YPd2In (space group Fm-3m); anisotropic Eliashberg theory in r²SCAN; superconducting temperature by anisotropic Eliashberg theory in r2SCAN: 1.4 K
AgS2 (space group Pnnm); r²SCAN; width of the clear window above the lowest plasmon: 0.00 eV; width of the hyperbolic range of photon energy: 0.00 eV; chroma C*: 45; lightness L*: 47; redness a*: 40; yellowness b*: 20
YCu (space group Cmcm); r²SCAN; share of sunlight that a flat surface absorbs: 38 %; plasmonic quality −ε1/ε2 at 555 nm: 0.84; reflectance at 555 nm: 58 %; transmittance of daylight through a film 10 nm thick: 41 %; contrast of the reflectance between polarisations at 555 nm: 35 points; ratio of the second-greatest to the greatest of the three principal plasma energies: 0.91
ordered GaSe0.75S0.25 (space group Pm); vdW-DF-cx; volume: 23.7 Å³ per atom
CuAgLu2Te4 (space group Cm); r²SCAN+rVV10; formation energy: -0.96 eV per atom
Be2ZnSe3 (space group Imm2); a calculation of effective masses (r²SCAN on HSE06's structure, without spin-orbit coupling); hole mass in the lightest direction: 0.24 mₑ; hole mass in the heaviest direction: 5.58 mₑ; holes' distance to the next band at their edge: 0.16 eV; electrons' least distance to the next band, among the states near their edge: 0.81 eV; holes' least distance to the next band, among the states near their edge: 0.10 eV
AgCs3Ge4 (space group P-4m2); HSE; calculated least direct gap: 1.37 eV
OsSeS (space group Pmn21); r²SCAN, of the electrons alone; refractive index: 4.094; birefringence: 0.403
CdCu2GeF8 (space group Cmmm); r²SCAN+D4; magnetic moment: 0.00 μB per atom
AgHg2AlSe4 (space group I-42m); r²SCAN+D4; magnetic moment: 0.00 μB per atom
grumiplucite (Bi2HgS4) (space group C2/m); r²SCAN; calculated band gap: 1.50 eV; vs experimental value: band gap = 1.41 eV (powder, diffuse reflectance)
Zr3AsSe3 (space group P63/m); r²SCAN; formation energy: -1.48 eV per atom
A-type Y2O3 (space group P-3m1), temperature: 600; r²SCAN; share of the heat-carrying phonons' scattering that is by four-phonon collisions at 600 K by the Boltzmann equation in r2SCAN: 20 %; free path beyond which half of the heat is carried at 600 K by the Boltzmann equation in r2SCAN: 4.6 nm
Sn4As3 (space group R-3m); r²SCAN+rVV10; width of the hyperbolic range of photon energy: 0.00 eV; chroma C*: 2; lightness L*: 90; redness a*: -1; yellowness b*: -1; least plasma energy over polarisations: 3.87 eV
Mo2NiLi7O10 (space group P1); r²SCAN+U (remark: the magnetic order is undecided); magnetic moment: 0.00 μB per atom
CsGeIBr2 (space group Cmcm); r²SCAN+rVV10; density: 4.38 g/cm³; energy above competing phases: 8 meV/atom; cohesive energy: 2.98 eV/atom